formula & symmetry & experimental value & functional & cell volume per atom [A^3/atom] \\
\hline
NiCoScF$_7$ & P$\bar{1}$ & - & r2SCAN+U & 12.1 \\
α-PbO2-type zinc fluoride & - & ZnF2 (P42/mnm): volume = 11.55 Å³/atom (diffraction) & r2SCAN+U & 11.3 \\